DFT results

## tetragonal Pb₂TiSnO₆ [#123]
AM05 results
remark: doubtful: it includes the strain energy of another functional's geometry
formation energy from the elements: -1.8 eV/atom

## cubic Ru₂FeSn [#225]
r2SCAN results
remark: doubtful: it includes the strain energy of another functional's geometry
formation energy from the elements: -0.1 eV/atom

## tetragonal Sr₂PbSnO₆ [#123]
vdW-DF-C09 results
remark: doubtful
DOS within ~0.2 eV of E_F: 0.038 states/eV per atom

## monoclinic AgCuO₂ [#12], -3% biaxial strain in the (001) plane
PBE results
remark: doubtful
lattice parameter a: 6.382 Å
calculated density: 6.538 g/cm^3
observed: AgCuO2 (C2/m): a = 6.062, b = 2.802, c = 5.859 Å (powder X-ray diffraction, on the paper's own axes)

## orthorhombic VW₃Si₈ [#71]
r2SCAN results
average volume per atom: 13 Å³/atom

## tetragonal ordered HgS₀.₅Se₀.₅ [#115], +1% biaxial strain in the (001) plane, other dimensions held
PBEsol0 results
calculated bandgap energy: 0.6 eV

## orthorhombic RbVMnO₆ [#74], +2.25% biaxial strain in the (100) plane, other dimensions held
SevenNet-0 (machine-learned potential) results
total energy per atom referenced to zero strain: 7.799 meV per atom
direction-averaged in-plane stress σ_ip (positive for tension): 3.881 GPa

## tetragonal potassium tetrafluoroindate [#119]
PBEsol results
effective mass of electrons: 0.70 mₑ

## rhombohedral Mg₂AsF [#166], at 10 GPa
PBEsol results
calculated density: 4.105 g/cm^3
avg. NN distance r_NN: 2.132 Å
mean first-shell distance ⟨R⟩ for the Mg site: 2.676 Å

## Ru2CoNi [Pmmm]
r2SCAN results
remark: doubtful: it includes the strain energy of another functional's geometry
formation energy from the elements: 0.2 eV/atom

## rhombohedral indium [#166]
r²SCAN+D3(BJ) results
average volume per atom: 26 Å³/atom
observed: In (I4/mmm): volume 25.49 Å³/atom (diffraction)

## ScTaO4 [Pnc2], +1.6% uniaxial strain along [001], other dimensions held
PBEsol results
total energy per atom referenced to zero strain: 2.379 meV per atom
applied uniaxial stress (σ > 0 for tension): 4.076 GPa

## orthorhombic MgZnSn₂O₆ [#26]
rigid-ion Morse (force field) results
Hill shear modulus: 94.18 GPa
VRH Young's modulus: 233.0 GPa
Hill-averaged Poisson ratio: 0.237
polycrystalline P-wave velocity: 6.545 km/s
polycrystalline transverse sound velocity: 3.843 km/s
Debye temperature Θ_D from the average sound velocity: 570.0 K

## tetragonal PdCoSi₄ [#123]
PBEsol results
average volume per atom: 14 Å³/atom

## hexagonal CaAlGe [#187]
MACE-MPA-0 (machine-learned potential) results
lowest zone-center optical phonon frequency (negative if imaginary): -69.45 1/cm

## rhombohedral ordered PbS₀.₅Se₀.₅ [#166]
GW (G0W0@PBE) results
calculated E_g (direct): 0.826 eV
observed: PbS0.5Se0.5 (alloy, Fm-3m): band gap 0.33 eV (300 K)

## rock-salt sodium chloride, at 2 GPa
HSE06@PBE results
calculated bandgap energy: 6.8 eV
observed: NaCl (Fm-3m) at ambient pressure: band gap 9.0 eV (approximate, optical absorption)

## HfTiO4 [C2], -1% biaxial strain in the (001) plane
PBEsol results
average volume per atom: 12 Å³/atom

## cubic AgCu₂In [#216]
PBEsol results
remark: without LO-TO splitting
top zone-centre optical mode: 176 1/cm

## trigonal LiSrLaZr₃O₉ [#156]
SevenNet-0 (machine-learned potential) results
average volume per atom: 15 Å³/atom

## orthorhombic PtNiSi₂ [#31]
LDA (VWN) results
DOS within ~0.2 eV of E_F: 0.255 states/eV per atom

## monoclinic silicon diselenide [#5], +2% biaxial strain in the (001) plane, other dimensions held
PBEsol results
effective mass of electrons: 0.48 mₑ

## orthorhombic Sn₂BiTaO₆ [#25]
r2SCAN results
remark: doubtful: it includes the strain energy of another functional's geometry
formation energy from the elements: -1.8 eV/atom

## orthorhombic titanium orthosilicate [#65]
TPSS results
effective mass of electrons: 0.84 mₑ